Simulation summary

| compound | symmetry | system | functional | remark | result | measured |
|---|---|---|---|---|---|---|
| rubidium scandium oxide (RbScO2) | P4/nmm | P = 3 GPa | r2SCAN+D3(BJ) | - | static dielectric constant 7.6 | - |
| ordered ZrSe0.75S0.25 | I4mm | - | DFT-HSE06 | - | formation energy -1.43 eV/atom | - |
| intermetallic PdAuIn2 | P-3m1 | biaxial ε∥ = -1.5%, (0001) plane | DFT-r2SCAN | - | lowest optical phonon at the zone centre (negative if imaginary) 93.18 cm⁻¹ | - |
| Al2Ga2PAs3 | Fmm2 | - | r2SCAN+D4 | - | lowest optical phonon at the zone centre (negative if imaginary) 96.52 cm⁻¹; mean electronic relative permittivity 9.281; long-wavelength refractive index (mean over directions) 3.046 | - |
| AlB2-type NbB2 | P6/mmm | - | DFT-r2SCAN | - | density 6.867 g/cm³; mean distance to the nearest neighbour 2.008 Å; lattice constant a 3.103 Å; lattice constant c 3.322 Å; mean distance from Nb to its 12 nearest neighbours 2.443 Å | density = 6.97 g/cm³ (hexagonal), a = 3.086 Å (hexagonal) |
| AuGeSb | P2_13 | with the lattice vectors of AuSnSb | DFT-r2SCAN | - | lowest optical phonon at the zone centre (negative if imaginary) 51.74 cm⁻¹ | - |
| Bi3SbSSeTe4 | Cm | - | rVV10 | - | formation energy -0.24 eV/atom | - |
| MgLi2GeSe3S | P1 | - | DFT-r2SCAN | - | volume 23.5 Å³/atom | - |
| intermetallic TaPt | Pmma | - | HISS | - | volume 16.0 Å³/atom | - |
| intermetallic Ti2W3 | R-3m | +3% (0001) biaxial strain, out-of-plane dimension fixed | MACE-MPA-0 (machine-learned potential) | - | lowest optical phonon at the zone centre (negative if imaginary) 125.7 cm⁻¹ | - |
| SrCaAuAg | F-43m | - | PET-OMat-S (machine-learned potential) | - | formation energy -0.52 eV/atom | - |
| NaPS2 | C2/c | - | DFT-HSE06 | - | calculated band gap 2.11 eV | - |
| Sc3GaO6 | R-3 | - | DD-RSH-CAM | - | calculated band gap 7.98 eV | - |
| TiGe2O6 | P-31m | on the lattice of TiSn2O6 | DFT-r2SCAN | - | calculated band gap 1.67 eV | - |
| scandium cadmium aluminum oxide (ScCd3AlO6) | R3m | with the lattice vectors of ScZn3AlO6 | evGW0@PBEsol | - | calculated smallest direct gap 2.486 eV | - |
| CrVO4-type TlPO4 | - | - | DD-r2SCANH | - | calculated smallest direct gap 4.003 eV | - |
| rubidium indium bismuth iodide (Rb2InBiI6) | R-3 | - | DFT-HSE06 | - | calculated smallest direct gap 1.116 eV | - |
| intermetallic Sr2BaIn | P4mm | - | DFT-HSE06 | - | formation energy -0.26 eV/atom | - |
| Ca4BiTe2Br | I4/mmm | at 0.5 GPa | DFT-PBEsol | - | calculated band gap 0.89 eV | - |
| Mg2SiO4 | P-3m1 | +2.4% uniaxial strain along [11-20] | DFT-PBEsol | - | volume 10.6 Å³/atom | unstrained Mg2SiO4 (Pnma): volume = 10.34 Å³/atom (diffraction) |
| Y2AsN | P4/mmm | at 2.5 GPa | vdW-DF3-opt2 | - | lowest optical phonon at the zone centre (negative if imaginary) -160.6 cm⁻¹ | - |
| ordered Rb0.5Li0.5Cl | P4/nmm | uniaxial [001] strain of +2.4% | DFT-PBEsol | - | lowest optical phonon at the zone centre (negative if imaginary) 38.41 cm⁻¹; mean electronic relative permittivity 2.593; long-wavelength refractive index (mean over directions) 1.610; birefringence (extraordinary less ordinary index) -0.023 | - |
| lead mercury zinc telluride (PbHg2ZnTe4) | Pmm2 | - | rVV10 | - | formation energy -0.13 eV/atom | - |
| strontium hafnium oxide (SrHfO3) | Cmcm | - | DFT-r2SCAN | - | lowest optical phonon at the zone centre (negative if imaginary) 57.87 cm⁻¹; mean electronic relative permittivity 4.038; long-wavelength refractive index (mean over directions) 2.010 | - |
| intermetallic Au3Ag4 | Immm | uniaxial [010] strain of +3.6% | DFT-r2SCAN | - | lattice constant a 2.845 Å; lattice constant b 4.301 Å; lattice constant c 20.01 Å; density 13.86 g/cm³; mean distance to the nearest neighbour 2.845 Å; shortest distance from Ag to its first shell of neighbours 2.845 Å | - |
| Ba2CuO2F | R-3m | +2% biaxial strain in the (0001) plane, other dimensions held | DFT-PBEsol | - | calculated band gap 2.17 eV | - |
| GeSi2 | C2/m | - | GLLB-SC | - | calculated smallest direct gap 1.464 eV | - |
| Sr3S2Se | P-3m1 | - | WC | doubtful: it includes the strain energy of another functional's geometry | formation energy -2.17 eV/atom | - |
| ZrCuGaAl | Pmmm | - | PET-OMAD-S (machine-learned potential) | without LO-TO splitting | highest zone-center phonon 322 cm-1 | - |
| Cd3MgSTe3 | Amm2 | - | PBEsol0 | - | calculated smallest direct gap 2.033 eV | - |
| intermetallic LuIn2Al | P4/mmm | - | PET-OMAD-S (machine-learned potential) | - | shear modulus (Hill average) 29.89 GPa; Young's modulus (Hill average) 78.81 GPa; elastic constant C11 98.49 GPa; elastic constant C12 52.15 GPa; elastic constant C13 62.23 GPa; elastic constant C33 101.6 GPa | - |
| V2CN | P3m1 | - | PET-MAD-S 1.6 (machine-learned potential) | without LO-TO splitting | highest zone-center phonon 671 cm-1 | - |